Simulation summary

Ge2N2O [Cmc21, No. 36] by GGA-PBE -> formation energy -0.50 eV/atom
ordered InP0.25As0.75 [Amm2, No. 38] by SevenNet-l3i5 (machine-learned potential) -> formation energy -0.24 eV/atom
GaIn2Se4 [P3m1, No. 156], 2D slab, 1L by PBE+D3(BJ) -> formation energy -0.40 eV/atom
ordered Hf0.5Zr0.5SnS4 [Pm, No. 6], 2D slab, 1L by LDA (remark: doubtful: it includes the strain energy of another functional's geometry) -> formation energy -1.03 eV/atom
ordered Li2Se0.25S0.75 [Pm-3m, No. 221] by GGA-PBE -> formation energy -1.32 eV/atom
Co3Pd4 [C2/m, No. 12] by GGA-PBEsol (remark: doubtful: it includes the strain energy of another functional's geometry) -> formation energy 0.07 eV/atom
Hf2N5W2Zr [Imm2, No. 44] by LDA -> formation energy -1.67 eV/atom
In4AlP3Sb2 [R3m] by SevenNet-0 (machine-learned potential) -> formation energy -0.18 eV/atom
CoGe2Ni3Si2 [Pm, No. 6] by SevenNet-l3i5 (machine-learned potential) -> formation energy -0.40 eV/atom
rock-salt SeSn [Fm-3m, No. 225] by MACE-MPA-0 (machine-learned potential) -> formation energy -0.44 eV/atom [expt.: SeSn (Pnma): formation enthalpy -94.1 kJ/mol, or -0.488 eV/atom (298 K)]
ordered AgBr0.5I0.5 [C2/m, No. 12] by GGA-PBE -> formation energy -0.33 eV/atom
BiFeSbTe4 [R3m, No. 160], 2D slab, 1L by optB88-vdW (remark: doubtful: it includes the strain energy of another functional's geometry) -> formation energy 0.06 eV/atom
cubic Li2S by MACE-MPA-0+D3(BJ) (machine-learned potential) -> formation energy -1.47 eV/atom [expt.: formation enthalpy -441.4 kJ/mol, or -1.525 eV/atom (298 K)]
Cd2Al3GaSe8 [C2] by GGA-PBEsol -> formation energy -0.72 eV/atom
Ag2Cd3Ni2Sn3 [Pm, No. 6] by r²SCAN -> formation energy 0.01 eV/atom
AsO4P [Pnma, No. 62] by PBE+D3(BJ) -> formation energy -1.78 eV/atom